Simulation summary

Experiment gives Cs2CdSn3Se8 (P212121) a = 7.934, b = 12.734, c = 18.539 Å (293 K, diffraction, on the paper's own axes). At the DFT-PBE level, Cs2CdSn3Se8 (P212121) shows a unit-cell edge length a of 8.148 Å, a unit-cell edge length b of 13.722 Å and a c-axis lattice parameter of 18.938 Å.
In experiments on Mn3Sn (P63/mmc), a = 5.67, c = 4.53 Å (diffraction). According to r2SCAN0, Mn3Sn (P63/mmc, no. 194) has a unit-cell edge length a of 6.033 Å and a c-axis lattice parameter of 4.794 Å.
In experiments on Sc5Sn3 (P63/mcm), a = 8.35, c = 6.055 Å (diffraction). At the BEEF-vdW level, Sc5Sn3 (P63/mcm, no. 193) shows a unit-cell edge length a of 8.468 Å and a c-axis lattice parameter of 6.091 Å.
Measurements on WSe2 (P63/mmc) find a = 3.28, c = 12.98 Å (hexagonal). According to HSEsol, 2H-WSe2 (P63/mmc, no. 194) has a unit-cell edge length a of 3.258 Å and a c-axis lattice parameter of 13.381 Å.
Experiment gives CoCl2 (R-3m) a = 3.54 Å (CdCl2 type). At the BEEF-vdW level, CdCl2-type CoCl2 (R-3m) shows a unit-cell edge length a of 3.608 Å and a c-axis lattice parameter of 18.113 Å.
According to optB88-vdW, K2Sn2S5 (C2/c, no. 15) has a unit-cell edge length a of 11.153 Å, a unit-cell edge length b of 7.724 Å, a c-axis lattice parameter of 11.704 Å and an angle β between lattice vectors a and c of 107.95 degrees.
Experiment gives ZnF2 (P42/mnm) a = 4.72, c = 3.14 Å (rutile). At the rVV10 level, rutile ZnF2 (P42/mnm, no. 136) shows a unit-cell edge length a of 4.766 Å and a c-axis lattice parameter of 3.189 Å.
Measurements on CoSb3 (Im-3) find a = 9.034 Å (skutterudite, 298 K). According to DFT-PBE, skutterudite CoSb3 has a unit-cell edge length a of 9.119 Å.
In experiments on Cs2NaFeCl6 (Fm-3m), a = 10.278 Å (30 K, neutron powder diffraction). According to DFT-PBE, double perovskite Cs2NaFeCl6 (Fm-3m, no. 225) has a unit-cell edge length a of 10.523 Å.
Experiment gives Ca2Fe2O5 (Pnma) a = 5.39, b = 14.68, c = 5.64 Å (diffraction, on the paper's own axes). At the optB88-vdW level, Ca2Fe2O5 (Pnma, no. 62) shows a unit-cell edge length a of 5.452 Å, a unit-cell edge length b of 14.735 Å and a c-axis lattice parameter of 5.544 Å.
Experimentally, Nb2CAs (P63/mmc) has a = 3.324 Å (powder, X-ray diffraction). At the OFR2 level, Nb2CAs MAX phase shows a unit-cell edge length a of 3.334 Å and a c-axis lattice parameter of 11.850 Å.
In the lab, Pd (Fm-3m) shows a = 3.89 Å (fcc, 298 K). At the BLYP level, fcc Pd shows a unit-cell edge length a of 4.030 Å.
In experiments on Ba3NiTa2O9 (P-3m1), a = 5.755, c = 7.075 Å (1:2 ordered hexagonal perovskite). According to PBE+U, Ba3NiTa2O9 (P-3m1, no. 164) has a unit-cell edge length a of 5.813 Å and a c-axis lattice parameter of 7.151 Å.
In the lab, La2MgTiO6 (P21/c) shows a = 5.564 Å (powder XRD, on the paper's own axes). According to MS2, La2MgTiO6 (P21/c) has a unit-cell edge length a of 5.535 Å, a unit-cell edge length b of 5.566 Å, a c-axis lattice parameter of 9.588 Å and an angle β between lattice vectors a and c of 125.15 degrees.
As measured, B6P (R-3m) has a = 5.984, c = 11.85 Å (boron carbide type, 300 K, X-ray diffraction). At the vdW-DF2 level, B6P (R-3m, no. 166) shows a unit-cell edge length a of 6.031 Å and a c-axis lattice parameter of 11.931 Å.
As measured, Nd4InSbS9 (P43212) has a = 10.072, c = 27.829 Å (293 K, diffraction). According to DFT (r2SCAN), Nd4InSbS9 (P43212, no. 96) has a unit-cell edge length a of 10.209 Å and a c-axis lattice parameter of 28.038 Å.
Experimentally, SiSe2 (Ibam) has a = 5.76, b = 6.03, c = 9.76 Å (diffraction, on the paper's own axes). According to revPBE+D3, orthorhombic SiSe2 has a unit-cell edge length a of 5.699 Å, a unit-cell edge length b of 9.260 Å and a c-axis lattice parameter of 5.790 Å.
Experiment gives As4S3 (Pnma) a = 9.12, b = 7.99, c = 10.1 Å (diffraction, on the paper's own axes). According to DFT (LDA), dimorphite (As4S3) has a unit-cell edge length a of 8.682 Å, a unit-cell edge length b of 7.683 Å and a c-axis lattice parameter of 9.800 Å.
Measurements on Sr2MgSi2O7 (P-421m) find a = 8.011, c = 5.164 Å (293 K, diffraction). According to AM05, Sr-åkermanite (Sr2MgSi2O7) (P-421m) has a unit-cell edge length a of 8.033 Å and a c-axis lattice parameter of 5.172 Å.
Experimentally, CsTbCdSe3 (Cmcm) has a = 4.261, b = 15.832, c = 11.11 Å (153 K, diffraction, on the paper's own axes). At the LAK level, CsTbCdSe3 (Cmcm, no. 63) shows a unit-cell edge length a of 4.348 Å, a unit-cell edge length b of 16.147 Å and a c-axis lattice parameter of 11.337 Å.
As measured, LuNi2B2C (I4/mmm) has a = 3.464, c = 10.631 Å (diffraction). According to hybrid DFT (HSE06), LuNi2B2C (I4/mmm, no. 139) has a unit-cell edge length a of 3.467 Å and a c-axis lattice parameter of 10.381 Å.
In the lab, HoCoO3 (Pnma) shows a = 5.416, b = 7.375, c = 5.144 Å (diffraction, on the paper's own axes). According to PBE+U, HoCoO3 (Pnma) has a unit-cell edge length a of 5.470 Å, a unit-cell edge length b of 7.397 Å and a c-axis lattice parameter of 5.149 Å.
Experimentally, YNiGe3 (Cmmm) has a = 4.054, b = 21.52, c = 4.062 Å (orthorhombic SmNiGe3-type, 300 K, Cmmm setting, powder x-ray diffraction with Si reference, on the paper's own axes). At the hybrid DFT (HSE06) level, YNiGe3 (Cmmm) shows a unit-cell edge length a of 4.054 Å, a unit-cell edge length b of 21.518 Å and a c-axis lattice parameter of 4.074 Å.
As measured, ZrSi (Pnma) has a = 6.993, b = 3.784, c = 5.3 Å (powder, Debye-Scherrer XRD, on the paper's own axes). According to BLYP, α-ZrSi (Pnma) has a unit-cell edge length a of 7.134 Å, a unit-cell edge length b of 3.849 Å and a c-axis lattice parameter of 5.386 Å.